crystal, symmetry, case, theory, remark, result, experiment
FeCoAl12, Amm2, -, r2SCAN, -, ħω_ph at 50% of cumulative ρ(77 K) 13 meV, -
Tb4N2Se3, C2/m, -, r2SCAN, -, electron Fröhlich parameter αe 1.66; stabilisation energy of the electron polaron 62 meV; polaron effective mass m*p (electron) 1.0 m0; hole–LO-phonon Fröhlich coupling αh 1.65; hole polaron binding energy 62 meV; hole polaron effective mass 1.1 m0, -
SrCa(CO3)2, Pmc21, -, r2SCAN, -, average on-site force constant of Sr 113 N/m; average on-site force constant of Ca 122 N/m; average on-site force constant of C 899 N/m; average on-site force constant of O 386 N/m, -
Al2CS, P-4m2, -, HSE06 with spin–orbit coupling, -, intrinsic conductivity per unit relaxation time (σ/τ) at T = 600 K 3.5e-05 ×10¹⁸ per Ω m s; intrinsic conductivity per unit relaxation time (σ/τ) at T = 900 K 0.0037 ×10¹⁸ per Ω m s, -
Na2BaSi2O6, P21, -, r2SCAN, -, elastic modulus c11 90.9 GPa; elastic modulus c12 28.8 GPa; elastic modulus c13 46.3 GPa; elastic modulus c22 118 GPa; elastic modulus c23 50.7 GPa; elastic modulus c33 114 GPa, -
Sr5Cr5O14, R-3m, -, r2SCAN+U, -, Cr–O nearest-neighbor distance 1.69 angstrom; Sr–O nearest-neighbor distance 2.45 angstrom, -
Pb3AlF9·H2O, P-1, -, r2SCAN, -, highest phonon frequency ω_max 3517 cm-1; highest zone-center longitudinal optical phonon frequency 3509 cm-1; DOS-weighted average phonon frequency ωav 425 cm-1; Debye temperature θD from the average phonon frequency 815 K; largest phonon band gap 1764 cm-1; E_ZPE 79.0 meV atom⁻¹, -
POF, P21, -, r2SCAN+rVV10 and r2SCAN, signs depend on the cell's orientation, piezoelectric strain tensor component d34 -8.0 pC/N; piezoelectric strain tensor component d36 25.7 pC/N, -
NaNd3GeS7, P63, -, r2SCAN, -, elastic modulus c11 112 GPa; elastic modulus c12 37.5 GPa; elastic modulus c13 52.4 GPa; elastic modulus c33 98.1 GPa; elastic modulus c44 42.3 GPa, -
Sc2S3, C2/m, -, r2SCAN, -, calculated minimum direct energy gap 1.87 eV, "Sc2S3 (Fddd): optical gap 2.53 eV (at an unstated temperature, by diffuse reflectance, on a powder)"
Zn3In2Te6, R3, 300 K, r2SCAN+rVV10, -, frequency at which the normalised accumulated lattice thermal conductivity for 100 nm crystallites reaches 50% 33 cm-1; frequency at which the normalised accumulated lattice thermal conductivity for 100 nm crystallites reaches 90% 62 cm-1, -
SrCaTi2Ge2O10, P21, -, HSE06, -, optical dielectric constant 3.92; refraction index 1.98; optical birefringence 0.146; normal-incidence reflectance below the band gap 0.108; electronic polarisability 23.4 Å³ per formula unit, -
Ho2HfS5, Pnma, -, r2SCAN, without LO-TO splitting, maximum zone-center phonon frequency (no LO-TO splitting) 370 cm-1, -
C16 Zr2Fe, -, -, r2SCAN, -, root-mean-square displacement of Zr along one axis at 0 K 0.041 angstrom; root-mean-square displacement of Fe along one axis at 0 K 0.047 angstrom, -
GaSe, P-6m2, -, r2SCAN+rVV10 and r2SCAN, -, elastic modulus c11 104 GPa; elastic modulus c12 28.1 GPa; elastic modulus c13 10.3 GPa; elastic modulus c33 32.0 GPa; elastic modulus c44 9.4 GPa, "C11 105 GPa (ε, single crystal, Brillouin scattering), C12 27.5 GPa (ε, single crystal, Brillouin scattering), C13 12 GPa (295 K, ultrasound), C33 35.1 GPa (Brillouin scattering by Chiang et al.), C44 9 GPa (295 K, ultrasound)"
CuCrGeS4, Imma, 600 K, r2SCAN, -, "lattice thermal conductivity (kL) 4.3 W/m·K; κL (isotopically pure) 4.3 W/m·K; lattice contribution to the thermal conductivity with 100 nm grains 2.6 W/m·K; phonon thermal diffusivity 1.9 mm²/s; volumetric heat capacity at constant volume 2.30 MJ/(m³ K); anharmonic linewidth/frequency (heat-capacity-weighted, %) 3.2", -
Ba2MnTe3, Pnma, at 300 K, r2SCAN+rVV10, -, cubic anharmonicity of the forces at classical thermal amplitudes as a percentage of the harmonic term 22; percent of heat-carrying phonon scattering due to four-phonon processes 9; percentage contribution of tunneling to thermal conductivity 10, -
YPt2Sn, P63/mmc, -, r2SCAN, -, Y c-axis RMS displacement at 298 K 0.071 angstrom; rms displacement of Y perpendicular to c at 298 K 0.078 angstrom; Pt c-axis RMS displacement at 298 K 0.081 angstrom; rms displacement of Pt perpendicular to c at 298 K 0.078 angstrom; Sn c-axis RMS displacement at 298 K 0.097 angstrom; rms displacement of Sn perpendicular to c at 298 K 0.070 angstrom, -
Ti2Fe3Sb2, R3m, 600 K, r2SCAN, -, grain-interior phonon thermal conductivity parallel to a at 100 nm grain size 4.0 W/m·K; intragranular κ_lat along the b axis (grain size 100 nm) 4.0 W/m·K; lattice thermal conductivity along the c axis within a single 100 nm grain 3.6 W/m·K, -
SnP4, P21/c, -, r2SCAN with spin–orbit coupling, "The undoped crystal's own electrons and holes change the coefficient by 10 μV/K or more up to 10²⁰ per cm³ at 300 K, up to 10²⁰ at 600 K and up to 10²¹ at 900 K, and the second set's often at heavier doping and lower temperature too. Those values, of which some even have their sign reversed, hang on the overlap, and on giving electrons and holes the same relaxation time. r2SCAN can close a real gap. HSE06 gives these bands no gap", undoped electrical conductivity over relaxation time along the best-conducting direction at 300 K 57 ×10¹⁸ per Ω m s; undoped electrical conductivity over relaxation time along the best-conducting direction at 600 K 71 ×10¹⁸ per Ω m s; undoped electrical conductivity over relaxation time along the best-conducting direction at 900 K 89 ×10¹⁸ per Ω m s; second-highest principal conductivity over scattering time at 300 K without doping 37 ×10¹⁸ per Ω m s; second-highest principal conductivity over scattering time at 600 K without doping 43 ×10¹⁸ per Ω m s; second-highest principal conductivity over scattering time at 900 K without doping 50 ×10¹⁸ per Ω m s, -
Mg14CdZnO16, P4/mmm, -, r2SCAN, -, Mg c-axis RMS displacement at 298 K 0.066 angstrom; rms displacement of Mg perpendicular to c at 298 K 0.065 angstrom; Cd c-axis RMS displacement at 298 K 0.053 angstrom; rms displacement of Cd perpendicular to c at 298 K 0.061 angstrom; Zn c-axis RMS displacement at 298 K 0.068 angstrom; rms displacement of Zn perpendicular to c at 298 K 0.068 angstrom, -
Mg2P2Se6, C2/m, -, r2SCAN and r2SCAN+rVV10, -, optical dielectric constant 5.94; ε_ion 2.55; refraction index 2.44; optical birefringence 0.472; normal-incidence reflectance below the band gap 0.175; electronic polarisability 35.8 Å³ per formula unit, -
Sr3AlN3, P63/m, at 600 K, r2SCAN, -, 50% thermal conductivity accumulation frequency 49 cm-1; 90% thermal conductivity accumulation frequency 123 cm-1, -
GaSbO4, I41md, -, r2SCAN, -, electron Fröhlich parameter αe 1.10; stabilisation energy of the electron polaron 85 meV; polaron effective mass m*p (electron) 0.31 m0; hole–LO-phonon Fröhlich coupling αh 2.67; hole polaron binding energy 211 meV; hole polaron effective mass 2.6 m0, -